Computed values

We ran RPBE on AuCuMn2Sb2 (space group Cm) (+1% uniaxial strain along [001]) and found that its net spin moment is 0.00 μB/atom.
We ran AM05 on Fe5B2Si (space group I4/mcm) and found that its net spin moment is 1.10 μB/atom. Experimentally, it has a saturation moment per atom of 1.169 μB (tetragonal Cr5B3-type, powder, 10 K, M(H) magnetisation).
We ran rev-vdW-DF2 on ZnFeSe<sub>2</sub> (space group P-4m2, #115) (-1% axial strain in the [001] direction) and found that its net spin moment is 0.00 μB/atom.
We ran LDA on Rh2Cu (space group I4/mcm) and found that its net spin moment is 0.01 μB/atom.
When BiFeO3 (space group P4mm) is calculated with PBE (remark: not the ground state), the net spin moment is 0.98 μB/atom. Experiment gives BiFeO3 (perovskite) a saturation moment per atom of 0.01 μB (in a saturating field, 5 K, weak ferromagnetism of canted antiferromagnet, epitaxial film, SQUID magnetometry).
We ran r²SCAN on Ba4CaCr5O15 (space group P4/m) and found that its net spin moment is 0.40 μB/atom.
We ran PBE on half-Heusler MnPtSn (pressurized to 6 GPa) and found that its net spin moment is 1.16 μB/atom. In the lab, MnPtSn (F-43m) at ambient pressure shows a saturation moment per atom of 1.17 μB (ground state).
We ran rSCAN on K3CoF6 (space group Fm-3m) (+4.5% biaxial strain in the (001) plane, other dimensions held) and found that its net spin moment is 0.40 μB/atom.
When HfV3N4 (space group P4/mmm) (on the lattice of HfTi3N4) is calculated with PBEsol, the net spin moment is 0.14 μB/atom.
When ordered Mo<sub>0.5</sub>W<sub>0.5</sub>Co<sub>2</sub> (space group F-43m, #216) is calculated with PBE, the net spin moment is 0.31 μB/atom.
When Fe<sub>5</sub>Co<sub>3</sub>Pt<sub>2</sub> (space group P4/mmm, #123) (biaxially strained by -3% in the (001) plane) is calculated with PBEsol, the net spin moment is 1.89 μB/atom.
We ran TPSS on Pt3Fe (space group Cmmm) and found that its net spin moment is 1.02 μB/atom. As measured, Pt3Fe (disordered, Fm-3m) has a saturation moment per atom of 1 μB (disordered by plastic deformation, 24.9 at.% Fe).